Q: What does r2SCAN+rVV10 give for Sn2TiTe2Se4 (space group No. 12)?
A: The average volume per atom is 27.3 Å^3/atom.

Task: estimate the DFT (PBEsol) result for In2Al4As5Sb (space group No. 156) (pressure: 8 GPa).
Answer: average volume per atom 23.1 Å^3/atom

Q: What does SevenNet-0 (machine-learned potential) give for RuBi2O6 (space group No. 12)?
A: The average volume per atom is 13.9 Å^3/atom.

Q: What does MACE-MPA-0 (machine-learned potential) give for Sc2Zn5Hg (space group Amm2)?
A: The average volume per atom is 17.5 Å^3/atom.

Q: What does DFT (PBEsol) give for MgLaZn2In (space group F222) (F222 order)?
A: The average volume per atom is 21.9 Å^3/atom.

Q: What does rev-vdW-DF2 give for C2INO (space group P-1)?
A: The average volume per atom is 20.6 Å^3/atom.

Task: estimate the DFT (PBEsol) result for La2Rh4NiAs3 (space group P-4m2).
Answer: average volume per atom 17.6 Å^3/atom

Q: What does PET-OMAD-S (machine-learned potential) give for LiHg2TlTe4 (space group No. 42)?
A: The average volume per atom is 34.0 Å^3/atom.

Task: estimate the MACE-MPA-0 (machine-learned potential) result for ordered MgPbS0.5Se1.5 (space group No. 156).
Answer: average volume per atom 32.3 Å^3/atom

Q: What does PET-OMat-S (machine-learned potential) give for MgTi2N (space group No. 12) (remark: doubtful)?
A: The average volume per atom is 14.7 Å^3/atom.

Task: estimate the DFT (r2SCAN) result for Mg3SnSe2Te2 (space group R3m) (+2.4% biaxial strain in the (11-20) plane).
Answer: average volume per atom 25.8 Å^3/atom

Task: estimate the r2SCAN+D3(BJ) result for C16F8I2 (space group No. 14) (pressure: 8 GPa).
Answer: average volume per atom 11.6 Å^3/atom
As measured, C16F8I2 (P21/c) at ambient pressure has a volume of 15.33 Å³/atom (123 K, diffraction).

Q: What does PET-OMat-S+D3(BJ) (machine-learned potential) give for C6H4F8N2O6 (space group No. 2)?
A: The average volume per atom is 11.4 Å^3/atom.
Experiment gives it a volume of 11.69 Å³/atom (293 K, diffraction).

Q: What does r2SCAN+rVV10 give for SrMnBi2 (space group I-4m2) (at 6 GPa)?
A: The average volume per atom is 26.4 Å^3/atom.
When SrMnBi2 (I4/mmm) at ambient pressure is measured, the volume is 30.32 Å³/atom (diffraction).

Q: What does r2SCAN+rVV10 give for GaAl5N5Sb (space group P3m1) (+2.25% biaxial strain in the (0001) plane)?
A: The average volume per atom is 13.5 Å^3/atom.

Task: estimate the GFN1-xTB (tight binding) result for Ga4NPAs2 (space group No. 156) (pressure: 2 GPa).
Answer: average volume per atom 20.2 Å^3/atom

Q: What does DFT (PBEsol) give for ordered Mg0.5Zn0.5LaIn (space group No. 63) (remark: doubtful: it relaxed to a cell whose proportions differ from the given one's by over 8%)?
A: The average volume per atom is 26.6 Å^3/atom.

Q: What does PET-MAD-S 1.6 (machine-learned potential) give for Zr2Ti2IrCu (space group No. 123)?
A: The average volume per atom is 17.3 Å^3/atom.

Task: estimate the DFT (LDA) result for CrRh3 (space group Pm-3m) (-1% biaxial strain in the (001) plane).
Answer: average volume per atom 12.7 Å^3/atom

Q: What does hybrid DFT (HSE06) give for Hf3Mn2Ag (space group P4/mmm)?
A: The average volume per atom is 17.2 Å^3/atom.

Task: estimate the DFT (PBEsol) result for HfMo3Ti2N6 (space group P3m1).
Answer: average volume per atom 10.0 Å^3/atom

Task: estimate the r2SCAN+rVV10 result for AgWP2S6 (space group No. 13).
Answer: average volume per atom 19.9 Å^3/atom

Task: estimate the revTPSS result for LiAgCrO4 (space group No. 82) (under uniaxial strain of +2.4% in the [001] direction).
Answer: average volume per atom 14.8 Å^3/atom

Task: estimate the DFT (PBEsol) result for Ag7Ni2Sn2Sb (space group No. 164) (pressure: 12 GPa).
Answer: average volume per atom 15.7 Å^3/atom